First-principles data

formula; symmetry; system; theory; remark; result; lab value
NaCl-type NaBr; -; -1.5% biaxial strain in the (110) plane; DFT-PBEsol; -; electron effective mass 0.31 m₀; -
CdCSe3; R-3c; -; SevenNet-l3i5 (machine-learned potential); doubtful: it relaxed to a cell whose proportions differ from the given one's by over 8%; lowest ω_opt(Γ) (< 0 if imaginary) -31.62 cm⁻¹; -
AlB2P3; I-4m2; -; DFT-PBEsol; -; "crystal density 2.761 g cm⁻³; mean nearest-neighbour distance 2.054 Å; lattice parameter a 3.370 Å; unit-cell parameter c 14.99 Å; mean radius of the first coordination shell around the phosphorus site 2.009 Å"; -
PtCu3; Pm-3m; +2.4% uniaxial strain along [001], other dimensions held; DFT-r2SCAN; without LO-TO splitting; highest-frequency Γ mode without LO–TO splitting 221 cm⁻¹; -
CuAu-ordered In0.5Ga0.5P; -; -2% biaxial strain in the (001) plane; DFT-PBEsol; -; lattice strain Δd/d_0 of the (001) planes 1.966 %; -
ordered W0.5Mo0.5Si2; P4/mmm; -; DFT-PBEsol; -; formation energy per atom -0.5 eV per atom; -
ScAu2; I4/mmm; -; DFT-PBEsol; -; atomic volume 18 Å³ per atom; -
wurtzite CdSe; -; -1% biaxial strain in the (0001) plane; DFT-PBEsol; -; atomic volume 28 Å³ per atom; unstrained CdSe (P63mc): volume = 28.05 Å³/atom (diffraction)
A15 Ta3Au; Pm-3n; -; DFT-PBEsol; -; "density of states within about 0.2 eV of the Fermi energy 1.400 states/eV per atom; polycrystalline shear modulus in the Voigt-Reuss-Hill approximation 75.96 GPa; E_VRH 204.4 GPa; single-crystal elastic constant C11 423.9 GPa; single-crystal elastic constant C12 119.4 GPa; single-crystal elastic constant C44 45.78 GPa"; -
antiperovskite Ti3InC; -; -; DFT-PBEsol; without LO-TO splitting; highest-frequency Γ mode without LO–TO splitting 662 cm⁻¹; -
B2 LuZn; Pm-3m; -; DFT-PBEsol; -; atomic volume 20 Å³ per atom; volume = 21.27 Å³/atom (diffraction)
brucite MgH2O2; P-3m1; -; PBE+D3(BJ); -; "lattice parameter a 3.153 Å; unit-cell parameter c 4.584 Å; crystal density 2.454 g cm⁻³; mean nearest-neighbour distance 1.191 Å; shortest H–X distance (X in the first shell) 0.965 Å; maximum first-shell H–neighbour separation r_max 0.965 Å"; a = 3.147, c = 4.769 Å (brucite), density = 2.4 g/cm³ (293 K)
ferroelectric LiNbO3; R3c; at 4 GPa; DFT-PBE; -; calculated E_gap 3.6 eV; LiNbO3 (R3c) at ambient pressure: band gap = 4.0 eV (approximate)
Ta2VNbC2; P3m1; -; DFT-PBEsol; -; "crystal density 11.32 g cm⁻³; mean nearest-neighbour distance 2.130 Å; lattice parameter a 3.054 Å; unit-cell parameter c 9.625 Å; average nearest-neighbor distance at the 3-coordinate Nb site 2.175 Å"; -
omega-phase Ti; -; -; DFT-r2SCAN; -; "direction-averaged ρλ 19.86 10⁻¹⁶ Ω m²; resistivity–mean free path product in the basal plane 19.17 10⁻¹⁶ Ω m²; product of resistivity and electron mean free path along the c direction 21.40 10⁻¹⁶ Ω m²; Poisson's ratio (Hill) 0.252; longitudinal sound velocity v_l (polycrystalline) 6.747 km s⁻¹; speed of sound (shear waves, polycrystal) 3.884 km s⁻¹"; "Ti (P63/mmc): longitudinal speed of sound = 6070 m/s (298 K), transverse speed of sound = 3.12 km/s (at room temperature); Ti (hcp, P63/mmc): Poisson's ratio = 0.321"
ordered In0.5Al0.5N; R-3m; +1.12% shear strain between [1-100] and [0001]; DFT (LDA); -; calculated E_gap 1.8 eV; In0.5Al0.5N (alloy, wurtzite, P63mc): optical gap = 2.56 eV (film, sputtered on sapphire, degenerate n-type 10^20-10^21 cm-3, Burstein-Moss shifted)
CuAgBr2; P4/mmm; -; r2SCAN+rVV10; doubtful: it includes the strain energy of another functional's geometry; excess enthalpy over a mechanical mixture of Fm-3m AgBr and Fm-3m CuBr 47.16 meV atom⁻¹; -
fluorite-type LaH2; Fm-3m; -; DFT-PBE; -; "density of states within about 0.2 eV of the Fermi energy 0.295 states/eV per atom; avg. Fermi velocity v_F 5.448 10⁵ m/s"; -
antifluorite Rb2Se; Fm-3m; at 1 GPa; DFT-PBEsol; -; electron effective mass 0.31 m₀; -
PtS; P4_2/mmc; +1.5% uniaxial strain along [001]; LDA (VWN); -; calculated E_g^dir 0.281 eV; unstrained PtS (tetragonal, B17, P42/mmc): optical gap = 0.8 eV (polycrystal)
Ta3Mo; Fm-3m; -; DFT-PBEsol; -; atomic volume 17 Å³ per atom; -
Ta3Ru2Ga; P4/mmm; -; DFT-r2SCAN; -; bulk modulus K 205 GPa; -
wurtzite ZnS; -; -1% biaxial strain in the (0001) plane; DFT-r2SCAN; -; atomic volume 19 Å³ per atom; unstrained ZnS (P63mc): volume = 19.81 Å³/atom (diffraction)
NaCl-type ScP; -; -; DFT-PBE; -; density of states within about 0.2 eV of the Fermi energy 0.127 states/eV per atom; -